Simulation summary

- ScCu2Ga3 in P6/mmm: r²SCAN electronic DOS in a window of about ±0.4 eV centered on the Fermi energy 0.284 states/eV per atom
- Sr-Ga-Al compound SrGa3Al in I4mm, #107: MACE-MPA-0 (machine-learned potential) E_f -0.4 eV atom⁻¹
- Co4Al3Si (cobalt aluminum silicide) in P4/mmm, #123: MGGAC electronic DOS in a window of about ±0.4 eV centered on the Fermi energy 0.299 states/eV per atom, spin polarization ratio near the Fermi energy 51.80 %, largest single-site spin moment (m_max) 0.785 μ_B
- ordered LaNiSnSi0.5Ge0.5 in Amm2, #38, 1/1 superlattice: OFR2 electronic DOS in a window of about ±0.4 eV centered on the Fermi energy 0.416 states/eV per atom
- AgAuP2O4 in Pm, 1 + 1 superlattice: rev-vdW-DF2 E_f -1.2 eV atom⁻¹
- Cu4TiGeSe6 in Cm: PBEsol average volume per atom 21 Å^3/atom
- ordered LaZr0.5Ti0.5Si0.5Ge0.5 in P222, #16, 2/2 superlattice: PBEsol electronic DOS in a window of about ±0.4 eV centered on the Fermi energy 1.203 states/eV per atom
- Ba2MoWO8 in P2/c, 2 + 2 superlattice: HSE06 E_f -2.7 eV atom⁻¹
- Ag2SnAsSe2S2 in P1, #1, 1/1 superlattice: r²SCAN mean S–neighbor distance (6 nearest neighbors) 2.781 angstrom
- Sc2B (scandium boride) in Fd-3m, #227: AM05 electronic DOS in a window of about ±0.4 eV centered on the Fermi energy 1.333 states/eV per atom
- SrO2 (strontium oxide) in C2/c, #15: AM05 average volume per atom 15 Å^3/atom [measured: SrO2 (I4/mmm): volume = 13.76 Å³/atom (diffraction)]
- Cr3Si-type Ti3Pt: PBEsol calculated Eg 0.0 eV [measured: band gap = 0 eV (a metal, no gap)]
- ScInTe2 in P-3m1, 1 + 1 superlattice: r²SCAN electronic DOS in a window of about ±0.4 eV centered on the Fermi energy 0.142 states/eV per atom
- Cr2B in I4/mcm: HSE06 electronic DOS in a window of about ±0.4 eV centered on the Fermi energy 0.436 states/eV per atom
- LiBa2CuO4 (lithium barium copper oxide) in P4/mmm, #123: PBEsol average volume per atom 15 Å^3/atom
- CsSrSb (cesium strontium antimonide) in P4/nmm, #129: HSE06 conduction-band effective mass 0.23 m0
- Ba2SrMgSe2S2 in P2/m, #10, 2/2 superlattice: BEEF-vdW reciprocal of the direction-averaged inverse hole effective mass 0.578 m0
- La2MgPb in Fm-3m: revTPSS (remark: doubtful: it includes the strain energy of another functional's geometry) E_f -0.4 eV atom⁻¹
- CsGdS2 (cesium gadolinium sulfide) in R-3m, #166: PBEsol+U largest single-site spin moment (m_max) 6.868 μ_B
- Cr-Ru-Zn compound CrRu2Zn2 in I4/mmm, #139: AM05 electronic DOS in a window of about ±0.4 eV centered on the Fermi energy 0.834 states/eV per atom
- Ti-Mn-Co-Sn compound TiMnCo4Sn2 in P4/nmm, #129, 2/2 superlattice: r²SCAN bulk elastic modulus 172 GPa
- RbAgC2 (rubidium silver carbide) in P42/mmc, #131: evGW0@r2SCAN calculated Eg 4.7 eV
- RbCuC2 in P4/mmm: N12-SX threshold energy for strong absorption (10 per micrometer) 3.131 eV, reflectance at 589 nm 11.14 %, refractive index at 589 nm 2.002, 589 nm extinction coefficient 0.000, refractive index at 193 nm 1.247, 193 nm extinction coefficient 0.393
- MgAlY6C2 (magnesium aluminum yttrium carbide) in P4/mmm, #123, 1/1 superlattice: N12 electronic DOS in a window of about ±0.4 eV centered on the Fermi energy 0.750 states/eV per atom